Computed values

* MoP2 (C2/m), -3% biaxial strain in the (001) plane: HISS calculated band gap E_g 0.00 eV [measured: unstrained MoP2 (orthorhombic Cmc21): band gap 0 eV (metallic, no gap)]
* Pb2AlTaO6 (Fm-3m, #225), -2% biaxial strain in the (001) plane: SevenNet-l3i5 (machine-learned potential) average volume per atom 12.2 Å3/atom
* Pd5Al (C2/m, #12): r2SCAN-L DOS within ~0.2 eV of E_F 0.800 states/eV per atom
* CsYCdI6 (P312, #149): r²SCAN (remark: without LO-TO splitting) highest Γ-point phonon frequency 170 1/cm
* BaTiSe3 (P4mm, #99): r²SCAN density 5.357 g cm⁻³, mean NN distance 2.662 angstrom, lattice constant a 5.021 angstrom, lattice parameter c 5.190 angstrom, mean distance between the Se site and its first-shell neighbors 2.496 angstrom
* Ti2VIr2CuGa2 (P-4m2, #115): GGA-PBEsol formation energy per atom -0.58 eV/atom
* Ti2PdCu (P4/mmm, #123): r²SCAN lowest Γ-point phonon frequency excluding acoustic modes (imaginary reported as negative) 96.91 1/cm
* ZrGe (P63/mmc, #194): LDA formation energy per atom -0.84 eV/atom
* ordered LiHgP0.5Sb0.5 (R3m, #160), -1% uniaxial strain along [1-100]: OFR2 DOS within ~0.2 eV of E_F 0.081 states/eV per atom
* Ga3VO7 (R3m, #160), +2% biaxial strain in the (11-20) plane, other dimensions held: HSE06+BSE lowest direct exciton binding energy 1.630 eV, energy of the first bright exciton 3.728 eV, refractive index n at 589 nm with electron-hole interaction 2.066
* cubic BaSi2, +0.5% uniaxial strain along [001]: GGA-PBEsol (remark: without LO-TO splitting) highest Γ-point phonon frequency 368 1/cm [measured: BaSi2 (orthorhombic, Pnma): highest zone-centre phonon 486 cm⁻¹ (film, Raman microscopy)]
* TiSn3C4 (P3m1, #156): r²SCAN lowest Γ-point phonon frequency excluding acoustic modes (imaginary reported as negative) 74.68 1/cm, in-plane (⊥ c) lattice thermal conductivity at room temperature 101.7 W m-1 K-1